First-principles data

Formula; Symmetry; Functional; Minimum vertical QP gap in eigenvalue-only self-consistent GW with fixed W (evGW0) [eV]; experiment
rock-salt BaO; Fm-3m; evGW0 from r2SCAN; 4.06; smallest direct gap 3.98 eV (NaCl type, single crystal, 2 K, direct gap at X point)
SrAgP; #194; evGW0 from PBE; 0.73; -
CaH(BH4); #31; evGW0 from PBE; 6.62; -
SrAlSnH; #156; evGW0 from PBE; 1.74; -
Rb2Ni3S4; Fmmm; evGW0 from r2SCAN; 1.96; -
NaBa2ReO6; #225; evGW0 from PBE; 3.97; -
NaBiS2; #141; evGW0 from r2SCAN; 1.46; NaBiS2 (alloy, Fm-3m): band gap 1.4 eV (nanostructure, optical absorption)
beta-PbO; #57; evGW0 from PBE; 3.37; PbO (P4/nmm): smallest direct gap 2.84 eV (300 K, optical absorption)
LiF·2H2O; #33; evGW0 from r2SCAN; 11.54; -
K2P3; #70; evGW0 from r2SCAN; 2.51; -
Li2ZnTiO4; #4; evGW0 from r2SCAN; 7.23; -
half-Heusler LiMgSb; -; evGW0 from PBE; 2.73; -
TlPF6; #205; evGW0 from r2SCAN; 10.78; -
Rb2PdH2; #139; evGW0 from PBE; 2.72; -
MgH(BH4); #19; evGW0 from r2SCAN; 9.63; -
Ca(HSO4)2·H2O; #15; evGW0 from r2SCAN; 10.31; -
CsInI2; #38; evGW0 from PBE; 4.39; -
PdSeS; P21; evGW0 from PBE; 1.28; PdSeS (alloy, Pbca): band gap 0.65 eV
NaClO4·H2O; #15; evGW0 from r2SCAN; 10.43; -
K2B12H12; Fm-3; evGW0 from r2SCAN; 8.47; -
TaI3Br; #2; evGW0 from r2SCAN; 1.97; -
LiSrScF6; #163; evGW0 from r2SCAN; 12.66; -
H2SiO2; P41212; evGW0 from r2SCAN; 11.49; -
MgSO4; #152; evGW0 from r2SCAN; 10.15; -
SrB2O3F2; #157; evGW0 from r2SCAN; 11.31; -
NbS2Cl2; #12; evGW0 from PBE; 2.88; -
Be2B2O5; #4; evGW0 from r2SCAN; 12.34; -
anhydrite (CaSO4); #63; evGW0 from r2SCAN; 10.64; -
LiBaP7; #160; evGW0 from PBE; 2.69; -
CaAlBO4; #62; evGW0 from r2SCAN; 8.89; -